Compound & Space group & System & experiment & Theory & Remark & Result \\
\hline
CoPt2Pd & P4/mmm & spins parallel & - & PBEsol+SOC & - & maximum local spin moment 1.887 μ_B; highest atom-resolved orbital moment m$_{L}$ in absolute value 0.082 μ_B \\
C$_{2}$H$_{8}$ClNOPb & P$\bar{1}$ & - & - & r²SCAN+D3(BJ) & - & calculated density 2.859 g/cm^3; mean nearest-neighbor separation 1.276 Å; unit cell dimension a 5.107 Å; c lattice constant 12.16 Å; ⟨d⟩ from the Pb site to its 2 NNs 2.037 Å \\
Nb$_{4}$Cu$_{3}$Rh & Pmmm & - & - & PBEsol & - & enthalpy of formation -0.07 eV/atom \\
ordered W$_{0.5}$Mo$_{0.5}$VSe$_{4}$ & Cm & (100) plane strained biaxially by -2.4%, remaining dimensions unchanged & - & vdW-DF-cx & - & calculated VBM–CBM gap 0.00 eV \\
W$_{5}$Mo & P4/mmm & - & - & PBEsol & - & calculated VBM–CBM gap 0.00 eV \\
1T-Lu$_{2}$CCl$_{2}$ & - & - & - & HSE06+D3(BJ) & - & m$_{e}$* 0.42 m0 \\
LuTi$_{2}$FeN & P4/mmm & at 3 GPa & - & MACE-MPA-0 (machine-learned potential) & - & atomic volume 15.1 A^3/atom \\
Ni5Ge & Cmmm & - & - & optPBE-vdW & - & DOS within ~0.2 eV of E$_{F}$ 1.260 states/eV per atom; spin polarisation of the electronic states near the Fermi level -21.67 %; maximum local spin moment 0.137 μ_B \\
MgIrCuZn & Pmmm & - & - & SevenNet-l3i5 (machine-learned potential) & doubtful: it relaxed to a cell whose proportions differ from the given one's by over 8%; without LO-TO splitting & highest Γ-point phonon frequency 298 1/cm \\
Lu$_{2}$Cu$_{2}$SrPbS$_{6}$ & Amm2 & uniaxial strain ∥ [100]: +1.5%, transverse dimensions constant & - & HISS & - & calculated VBM–CBM gap 2.91 eV \\
cubic BaZrO$_{3}$ & Pm$\bar{3}$m & initialized in Pm-3m symmetry & static permittivity 40 (cubic perovskite, ceramic, 10 K, dielectric spectroscopy) & PBEsol & - & static k value 72.0 \\
LiVSe$_{2}$ & R3m & (0001) in-plane biaxial strain of -0.75% & - & M11-L & - & calculated VBM–CBM gap 0.41 eV \\